We ran optB86b-vdW on monoclinic Ga₂Se₃ and found that its net moment is 0.00 μB/atom.
We ran r²SCAN+rVV10 on NaCu2As2 in I4/mmm and found that its net moment is 0.00 μB/atom.
When PdFeSc₂ in Fm3̄m, cubic is calculated with r2SCAN meta-GGA, the net moment is 0.00 μB/atom.
We ran DFT-LDA on Ba2CdGa in Fm-3m and found that its net moment is 0.00 μB/atom.
When alpha-MoO₃ is calculated with r2SCAN meta-GGA, the net moment is 0.00 μB/atom.
When ZrHf₂N₃I₃ in Pmmn, orthorhombic is calculated with r²SCAN+rVV10, the net moment is 0.00 μB/atom.
When Zn₄Ge₃Mo₃O₁₆ in Pmn2₁, orthorhombic is calculated with r²SCANh, the net moment is 0.00 μB/atom.
When BeCa₂As₂ in P6̄m2, hexagonal is calculated with r²SCAN+rVV10, the net moment is 0.00 μB/atom.
When ZnScGaO4 in R3m is calculated with HSE06 hybrid DFT, the net moment is 0.00 μB/atom.
We ran r2SCAN meta-GGA on TaGeB in Cmcm, orthorhombic and found that its net moment is 0.00 μB/atom.
We ran DFT (PBEsol) on BiYTe in P4/nmm, tetragonal and found that its net moment is 0.00 μB/atom.
We ran r2SCAN meta-GGA on Pt₂LuTe₆ in P3̄m1, trigonal and found that its net moment is 0.00 μB/atom.
We ran r2SCAN meta-GGA on CsSrAu4 in P6/mmm and found that its net moment is 0.00 μB/atom.
We ran HSE06 hybrid DFT on KAgS in Cmcm and found that its net moment is 0.00 μB/atom.
When BeNi₂Si in Fm3̄m, cubic is calculated with DFT (PBE), the net moment is 0.00 μB/atom.
When CdAlSbS in R3m is calculated with r²SCAN+rVV10, the net moment is 0.00 μB/atom.
We ran r2SCAN meta-GGA on CaHg2P2 in P-3m1 and found that its net moment is 0.00 μB/atom.
We ran r²SCAN+rVV10 on Mn3As2 in P-3m1 and found that its net moment is 0.00 μB/atom. Measurements on Mn3As2 (C2/m) find a saturation moment per atom of 0.1938 μB (magnetometry).
We ran r2SCAN meta-GGA on V₂O₅ in Imm2, orthorhombic and found that its net moment is 0.00 μB/atom.
When MgRh2 in Fd-3m is calculated with r2SCAN meta-GGA, the net moment is 0.00 μB/atom.
When CsGaO2 in Imma is calculated with r2SCAN meta-GGA, the net moment is 0.00 μB/atom.
We ran rev-vdW-DF2 on Rb2O in P42/mnm and found that its net moment is 0.00 μB/atom.
When RbNaPb2O3 in R32 is calculated with r2SCAN meta-GGA, the net moment is 0.00 μB/atom.
When Chevrel-type Mo₆NaS₈ is calculated with DFT (PBEsol), the net moment is 0.00 μB/atom.